Calculated properties

ordered Pb2SnSe2.5Te0.5 in #156 (shear strain of +1.2% between the [1-100] and [11-20] directions) was studied in PBEsol, where its energy relative to the unstrained cell equals 0.407 meV/atom and its shear stress equals 0.382 GPa.
Within PET-OMat-S (machine-learned potential), CePt in #63 (+1.2% [100] uniaxial strain) is found to have an energy relative to the unstrained cell of 0.581 meV/atom and a uniaxial stress, positive in tension of 0.647 GPa.
Be2HgTe5Zn2 in #119 was studied in PET-MAD-S 1.6+D3(BJ) (machine-learned potential), where its energy of formation equals -0.42 eV/atom.
Within r2SCAN+D3(BJ), ordered Zr0.2Ti0.8O2 in #164 is found to have a hole mass (harmonic mean over directions) of 2.809 m_e.
Within TASK, SiTe in Cmc21 (+0.75% uniaxial strain along [001]) (remark: doubtful) is found to have a mean electron mass of 0.54 m_e.
Within MACE-MPA-0 (machine-learned potential), Dy3Zn3Si2Ge in P-62m is found to have a volume of 19.5 Å³/atom.
stannite-type CuMn2InSe4 in I-42m (+1% uniaxial strain along [110]) was studied in HSE06, where its mean electron mass equals 0.20 m_e.
Heusler AlCo2Nb (-1.5% [001] uniaxial strain, lateral dimensions fixed) was studied in LDA, where its density of states within about 0.2 eV of the Fermi level equals 0.769 states/eV per atom, its mean Fermi velocity equals 2.266 10⁵ m/s, its spin polarisation near the Fermi level equals 2.69 % and its largest spin moment on one atom equals 0.790 μB. Experimentally, unstrained AlCo2Nb (Fm-3m) has an ordered moment of 0.67 μB (for Co).
C6H7N3OS in #14 (at a pressure of 1 GPa) was studied in rVV10, where its volume equals 9.7 Å³/atom. In the lab, C6H7N3OS (P21/c) at ambient pressure shows a volume of 10.88 Å³/atom (293 K, diffraction).
CuFeO3 in #148 was studied in TASK, where its largest spin moment on one atom equals 3.092 μB.
Within HSE06, CaS3Si in #221 is found to have a volume of 19.2 Å³/atom.
As2Cr in #205 was studied in r2SCAN, where its volume equals 18.9 Å³/atom.
PdSeSi in #29 was studied in PET-MAD-S 1.6 (machine-learned potential), where its energy of formation equals -0.44 eV/atom.
Within PBEsol, Co3IrTi2 in #166 is found to have a volume of 12.6 Å³/atom.
Within Stillinger-Weber (force field), ordered HgS0.75Se0.25 in #115 is found to have a bulk modulus of 64 GPa.
Within PET-MAD-S 1.6 (machine-learned potential), InTi5 in #65 is found to have a volume of 17.9 Å³/atom.
In2Pt6SbSn in #187 was studied in r2SCAN, where its density of states within about 0.2 eV of the Fermi level equals 0.420 states/eV per atom.
Within r2SCAN, F2OPu2S in #115 (33% unlike-species pairs, P-4m2 ordering) is found to have a largest spin moment on one atom of 4.608 μB.
Within PBEsol, BiHgNaSr in #216 is found to have a computed band gap of 0.31 eV.
Within B1WC, Cd2Hg3S2Se3 in Cm (-2.4% biaxial strain in the (100) plane) is found to have a computed band gap of 0.48 eV.
Pb3S3Sn2Te2 in #160 was studied in PET-OMAD-S (machine-learned potential), where its lowest optical phonon at the zone centre (negative if imaginary) equals 32.27 cm⁻¹.
ordered In0.5Al2.5As2Bi in #156 was studied in PBEsol, where its density of states within about 0.4 eV of the Fermi level equals 0.183 states/eV per atom, its shear modulus (Hill average) equals 20.93 GPa, its Young's modulus (Hill average) equals 55.83 GPa, its elastic constant C11 equals 83.94 GPa, its elastic constant C12 equals 39.28 GPa and its elastic constant C13 equals 39.61 GPa.
Within PBEsol, Lu6CN2 in C2/m is found to have an elastic Debye temperature of 280.5 K.
AlO3Sc in #11 was studied in PBEsol, where its computed band gap equals 4.90 eV.
ordered Zr0.5Ti0.5Co in #225 was studied in N12, where its computed band gap equals 0.00 eV.
Within MACE-MPA-0 (machine-learned potential), NbTaTi in #156 is found to have an elastic constant C44 of 28.96 GPa, a Poisson's ratio (Hill average) of 0.405, a longitudinal speed of sound in a polycrystal of 4.321 km/s, a transverse speed of sound in a polycrystal of 1.730 km/s and an elastic Debye temperature of 223.4 K. Measurements on NbTaTi (alloy, Im-3m) find a Debye temperature of 222 K (calorimetric, T³ term of normal-state heat capacity).
Within HSE12, Bi2Na4Zn in #166 is found to have a computed band gap of 0.76 eV.
Fe11Si in #65 (at a pressure of 3 GPa) was studied in PBEsol, where its density of states within about 0.4 eV of the Fermi level equals 0.885 states/eV per atom, its spin polarisation near the Fermi level equals 19.00 % and its largest spin moment on one atom equals 2.382 μB.
Within HSE06, SrTa7O9 in P4/mmm is found to have an energy of formation of -2.36 eV/atom.
Within PBEsol, AsBrCd3Cl2 in #6 is found to have an energy of formation of -0.67 eV/atom.
Within WC, chalcopyrite As2GeMg (at a pressure of 2 GPa) is found to have a computed band gap of 0.71 eV.
Within r2SCAN, Cu3MoNi3Ru in #8 is found to have a volume of 12.0 Å³/atom.